Simulation summary

formula & space group & case & experiment & method & remark & electron work function [eV] \\
\hline
TiAl$_4$ & - & (001) film, ~10 Å thick ({310} of the parent cubic lattice) & - & PBE+rVV10L & - & 3.85 \\
GeO$_2$ & I4$_1$/amd, #141 & (001) surface, 9.1 Å thick & GeO2 (rutile, P42/mnm): work function = 5.5 eV & RPBE & - & 6.46 \\
TaPtAl2 & Pmc21 & (010) surface, 5.7 Å film & - & r2SCAN meta-GGA & - & 3.96 \\
PdCoO$_2$ delafossite & - & (11$\bar{2}$0) surface, 4.2 Å thick & PdCoO2 (R-3m): work function = 7.8 eV (single crystal, (0001) face, scanning tunnelling microscopy) & DFT (PBEsol) & - & 4.73 \\
C & R$\bar{3}$m, #166 & sheet, 5 ML & C (graphene monolayer on H-terminated SiC, P63/mmc): work function = 4.79 eV (monolayer, film, frequency-modulated Kelvin probe force microscopy) & rev-vdW-DF2 & - & 4.45 \\
Fe2Co & Cmme & (110) surface, 3.5 Å film & - & DFT (PBE) & - & 4.30 \\
MoPb$_2$ & P6$_2$22, #180 & (0001) surface, 10.1 Å thick & - & r2SCAN meta-GGA & - & 4.16 \\
WTiTe$_2$Se$_2$ & - & sheet & - & DFT (PBE) & doubtful & 5.02 \\
GaBi & - & (110) film, ~13 Å thick, outermost Bi replaced by As & - & DFT (PBEsol) & - & 4.56 \\
MnP-type CoP & - & (001) surface, 8.2 Å thick & - & revPBE & - & 4.98 \\
FeCoB$_2$ & Pmc2$_1$, #26 & (010) surface, 3.9 Å thick & - & DFT (PBE) & - & 4.57 \\
Li & - & (110) film, ~10 Å thick, outermost Li replaced by Ag & - & DFT (PBEsol) & - & 3.99 \\
NbWS4 & C2/m & sheet, 2 layers & - & DFT-LDA & - & 6.11 \\
ordered Hf$_{0.5}$Ti$_{0.5}$Si$_2$ & Amm2, #38 & (010) surface, 7.2 Å thick & - & RPBE & - & 4.17 \\
fcc Ni & - & (001) surface, 6.9 Å thick & work function = 5.22 eV ((001) face) & DFT (PBE) & - & 4.92 \\
CuZnS$_2$ & P3m1, #156 & (11$\bar{2}$0) surface, 3.8 Å thick & - & r2SCAN meta-GGA & - & 5.94 \\